Calculations on Pt4NiAg [P4/mmm, #123] with DFT-r2SCAN yield a volume of 14.8 Å³ per atom.
Calculations on Zn2Ga2Al3 [C2/m, #12] with DFT-PBEsol yield a volume of 16.0 Å³ per atom.
With HSE12, we obtain for Y2Au2Hg3 [C2/m, #12] a volume of 22.7 Å³ per atom.
With DFT-PBEsol, we obtain for TaRuO4 [I41md, #109] (remark: doubtful) a volume of 11.0 Å³ per atom.
With rVV10, we obtain for MgPbBr4 [P2/m, #10] a volume of 31.2 Å³ per atom.
With DFT-PBEsol, we obtain for Zr2TiAu [P4/mmm, #123] a volume of 19.4 Å³ per atom.
With PET-MAD-S 1.6 (machine-learned potential), we obtain for AgIn8 [I4/mmm] a volume of 24.7 Å³ per atom.
With DFT-r2SCAN, we obtain for MnNiCu2 [I-4m2, #119] a volume of 11.8 Å³ per atom.
Calculations on Co2NiPt2 [Amm2, #38] with EAM (force field) yield a volume of 12.4 Å³ per atom.
Calculations on CrIr [P-6m2] with TM yield a volume of 12.8 Å³ per atom.
Calculations on Ba2Sr2PbTe5 [Amm2, #38] with DFT-PBEsol yield a volume of 38.1 Å³ per atom.
With r2SCAN+D3(BJ), we obtain for 1T-titanium disulfide [P-3m1, #164] a volume of 19.0 Å³ per atom. When TiS2 (P-3m1) is measured, the volume is 18.96 Å³/atom (diffraction).